DFT results

TiAl5 in P-3m1 / r2SCAN / volume: 16.2 Å³/atom
AlGaP2 in P3m1, No. 156 / GFN1-xTB (tight binding) / volume: 21.9 Å³/atom
Ga2PAs in F-43m / MACE-MPA-0 (machine-learned potential) / volume: 22.2 Å³/atom
NbSSe in P3m1 / PBE+D3(BJ) / volume: 19.2 Å³/atom
Ge5Si9 in R3m, -1.5% uniaxial strain along [0001] / GFN1-xTB (tight binding) / volume: 22.6 Å³/atom
Mo3Hf2C5 in R-3m, No. 166, +3% (0001) biaxial strain / PET-MAD-S 1.6 (machine-learned potential) / volume: 11.5 Å³/atom
SrCrO2 in P4/mmm / PBE / volume: 13.7 Å³/atom
MgGeN2 in P3m1, No. 156, [0001] axis strained uniaxially by +3% / PBEsol / volume: 12.2 Å³/atom
rhombohedral Al4C3 in R-3m, No. 166, +1.5% (11-20) biaxial strain / PBEsol / volume: 11.7 Å³/atom; vs experiment: unstrained Al4C3 (R-3m): volume 11.42 Å³/atom (diffraction)
VTa3Ti4C8 in C2/m, No. 12, [001] axis strained uniaxially by -1.2% / PBE / volume: 10.4 Å³/atom
GaInCu2Se4 in I-4, No. 82 / PBEsol / volume: 22.9 Å³/atom
Hg2PBr in R3m, No. 160 / PBEsol / volume: 29.2 Å³/atom